1. ordered Hg0.6Zn0.4Te (#8): AM05 (remark: doubtful: the gap is so narrow that the bands may be inverted) CBM effective mass 0.03 m_0
2. BaNbB4 (#191): HSE03 near-Fermi-level density of states (DOS, window half-width ≈ 0.2 eV) 0.262 states/eV per atom
3. BaSiV2O8 (#164): CHGNet 0.3.0 (machine-learned potential) bulk modulus 73 GPa
4. CsKNaSb (#164): LDA heat of formation -0.6 eV/atom
5. Ba3As2S8 (P-3m1): HSE CBM effective mass 0.41 m_0
6. TiMoCo3Pt3 (#115), -1.5% biaxial strain in the (001) plane: PBEsol+DMFT largest local d moment surviving at long times in the paramagnet 0.872 Bohr magnetons, maximum equal-time d-shell moment 1.782 Bohr magnetons, quasiparticle mass enhancement 1.834
7. TaRh3B (#221), on the lattice of HfRh3B: HSE near-Fermi-level density of states (DOS, window half-width ≈ 0.2 eV) 0.934 states/eV per atom
8. CdClI (#11), +1.2% uniaxial strain along [001]: HSE06+D3 calculated band gap Eg 3.4 eV
9. CaMgCo2Si2 (P-3m1), at 3 GPa: GGA-PBEsol magnetic moment 0.1 μB/atom
10. CuGa2Te4 (#121), started as I-42m: r²SCAN elastic tensor component C33 50.75 GPa, elastic tensor component C44 23.22 GPa, energy difference ΔE with respect to the Fmm2 phase -0.85 meV per atom, Hill-averaged Poisson ratio 0.294, longitudinal wave speed cL in a polycrystal 3.172 km s⁻¹, transverse elastic wave velocity in the polycrystal 1.713 km s⁻¹
11. face-centered cubic Ar: PBE0-1/3 calculated smallest valence-to-conduction band gap at the same k-point 11.75 eV [experimental value: band gap 14.2 eV (exciton series limit in absorption and reflection)]
12. Ca4HgSe5 (#166): GGA-PBEsol mean atomic volume 25 Å3/atom
13. Nb8Mn (I4/mmm): LDA near-Fermi-level density of states (DOS, window half-width ≈ 0.2 eV) 1.183 states/eV per atom
14. full-Heusler MnCo2Al: OFR2 magnetic moment 1.0 μB/atom [experimental value: saturation moment per atom 0.99 μB (polycrystal, 5 K, SQUID magnetometry)]
15. PuAl2 (#227): LDA (remark: not the ground state) mean atomic volume 19 Å3/atom
16. YZr4O10 (#87): r²SCAN calculated band gap Eg 0.0 eV